Ir / GGA-PBEsol / bulk modulus K 387 GPa [expt.: bulk modulus 355 GPa]
Al2S3 in No. 167 / DFT-LDA / hole eff. mass (directional harmonic avg.) 0.681 m0
AlTiInP3 in No. 156 / GGA-PBEsol / magnetic moment per atom 0.2 μB/atom
rock-salt HfN / LAK / DOS within ~0.4 eV of EF 0.281 states/eV per atom
AlBAs2 in P-4m2 / GGA-PBE / CBM effective mass 0.21 m0
Au2Lu in No. 139 / GGA-PBEsol / DOS within ~0.2 eV of EF 0.319 states/eV per atom / mean Fermi velocity ⟨vF⟩ 7.082 10⁵ m/s / Voigt–Reuss–Hill shear modulus 49.68 GPa / Hill Young's modulus EH 131.8 GPa / C11 155.4 GPa / C12 113.8 GPa
WNbC in No. 129 / GGA-PBEsol / C33 551.9 GPa / C44 134.1 GPa / polycrystalline Poisson's ratio ν (Hill average) 0.272 / polycrystalline longitudinal sound velocity 6.390 km/s / transverse wave speed cT in a polycrystalline solid 3.575 km/s / Debye temperature derived from elastic moduli 505.5 K
ordered W0.75Mo0.25 in No. 123 / EAM (force field) / bulk modulus K 294 GPa
zircon-type VLuO4 / GGA-PBEsol / bulk modulus K 147 GPa [expt.: bulk modulus 147 GPa (powder, high-pressure X-ray diffraction in methanol-ethanol)]
ordered Al0.75In0.25P in No. 215 / HSE06@PBE / calculated bandgap 2.4 eV
Cs2TeI6 in Fm-3m, at 0.5 GPa / DFT-LDA (remark: without LO-TO splitting) / highest Γ-point phonon frequency 173 1/cm
CrB-type YSi / optB88-vdW / DOS within ~0.2 eV of EF 0.525 states/eV per atom